monoclinic KRb5Ag2Br4 (C2/m) was studied in DFT-r2SCAN, where its V/N equals 42.4 A^3/atom. Within DFT-PBEsol, Mo5Ge3 (I4/mcm) (-0.75% uniaxial strain along [110]) is found to have a mean density of states in a window of roughly ±0.4 eV centred on EF of 0.676 states/eV per atom, a strain energy per atom of 0.853 meV per atom and a uniaxial stress (+ tensile, − compressive) of -2.454 GPa. Ta8Ni3Pt (Ibam) was studied in DFT-HSE06 (remark: doubtful: it includes the strain energy of another functional's geometry), where its E_f equals -0.31 eV atom⁻¹. Within DFT-HSE06, monoclinic Pb3STeSe (C2/m) ((100) in-plane biaxial strain of +2.4%) is found to have a V/N of 30.8 A^3/atom. CoNiAl (I4mm) was studied in MACE-MPA-0 (machine-learned potential) (remark: without LO-TO splitting), where its highest Γ-point phonon frequency equals 289 cm^-1. cubic PdF2 (palladium(II) fluoride) (Pa-3) was studied in PET-OMAD-S (machine-learned potential), where its V/N equals 12.2 A^3/atom. As measured, PdF2 (P42/mnm) has a volume of 13.64 Å³/atom (diffraction). tetragonal La2CuAu3Sn4 (P-4m2) ((110) in-plane biaxial strain of -1.6%) was studied in DFT-r2SCAN, where its mean density of states in a window of roughly ±0.2 eV centred on EF equals 0.363 states/eV per atom, its strain energy per atom equals 5.531 meV per atom and its average of the two in-plane principal stresses (tension taken as positive) equals -2.193 GPa. monoclinic Zn2Co (C2/m) was studied in BEEF-vdW, where its V/N equals 13.0 A^3/atom. Within DFT-r2SCAN, tetragonal Cs2MoOBr5 (I4mm) is found to have an E_f of -1.68 eV atom⁻¹. BaLi2Si (P63/mmc) was studied in DFT-r2SCAN, where its E_f equals -0.31 eV atom⁻¹. Within DFT-PBEsol, Sc2CoAs (Amm2) is found to have a bulk modulus K of 112 GPa. rhombohedral KAu3S2 (R-3m) was studied in DFT-PBEsol, where its lowest optical-branch frequency at the BZ center (negative for an imaginary mode) equals 71.84 cm^-1. trigonal SrWF6 (P312) was studied in DFT-PBEsol, where its V/N equals 17.1 A^3/atom. orthorhombic Hf11Ru (Immm) ((010) in-plane biaxial strain of -2.4%) was studied in DFT-r2SCAN, where its a equals 4.661 Å, its cell parameter along the b axis equals 7.657 Å, its lattice parameter c equals 14.11 Å, its density equals 13.61 g cm⁻³, its average nearest-neighbor distance ⟨dNN⟩ equals 2.860 Å and its minimum distance from Ru to its nearest neighbors equals 2.697 Å. orthorhombic Sc3GaO (Pmmm) was studied in DFT-PBEsol, where its E_f equals -1.52 eV atom⁻¹. rhombohedral Sc8AsP3Te4 (R-3m) was studied in r²SCAN+SOC, where its V/N equals 22.2 A^3/atom. Within OFR2, cubic MnRh2Si (Fm-3m) is found to have a V/N of 13.0 A^3/atom. Within MACE-MPA-0 (machine-learned potential), orthorhombic IrCr2BiO8 (Cmmm) is found to have a lowest optical-branch frequency at the BZ center (negative for an imaginary mode) of 106.5 cm^-1. Within DFT-PBEsol, rhombohedral MnPt2Zn (R-3m) is found to have a V/N of 14.2 A^3/atom. Within PET-OMat-S (machine-learned potential), CaGd3Cd12 (P-6m2) is found to have a bulk modulus K of 47 GPa. rutile SnO2 (P42/mnm) was studied in DFT-HSE06, where its E_f equals -1.73 eV atom⁻¹. Experimentally, SnO2 (P42/mnm) has a formation enthalpy of -138.8 kcal/mol (rutile). beta-beryllium oxide was studied in MACE-MPA-0 (machine-learned potential), where its V/N equals 7.2 A^3/atom. As measured, it has a volume of 6.97 Å³/atom (diffraction). rhombohedral GaAl3P3Bi (R3m) was studied in HISS+SOC, where its bulk modulus K equals 80 GPa. Within HSE06+D3(BJ), monoclinic C2H4O2SSe (Pc) is found to have a calculated energy band gap of 4.32 eV. Within DFT (LDA), rhombohedral NiSbSn (R-3m) is found to have a calculated energy band gap of 0.00 eV. trigonal Ga4NP2As (P3m1) was studied in DFT-HSE06, where its mean density of states in a window of roughly ±0.2 eV centred on EF equals 0.028 states/eV per atom. NbS (Fm-3m) was studied in rSCAN, where its calculated energy band gap equals 0.00 eV. trigonal Ir2CoPtSi2 (P3m1) was studied in DFT-r2SCAN, where its V/N equals 13.3 A^3/atom. Within DFT (LDA), tetragonal Cr2NiPt5 (I4/mmm) (remark: doubtful: it includes the strain energy of another functional's geometry) is found to have an E_f of -0.15 eV atom⁻¹. monoclinic Cs2CaZn2S4 (C2/m) was studied in DFT-r2SCAN, where its E_f equals -1.49 eV atom⁻¹. tetragonal TaV5C4 (P4/m) was studied in DFT-PBEsol, where its lowest optical-branch frequency at the BZ center (negative for an imaginary mode) equals 158.2 cm^-1. Within DFT-PBEsol, Mn2Fe3Sn3 (Pmmm) is found to have a net spin moment of 1.33 μB per atom.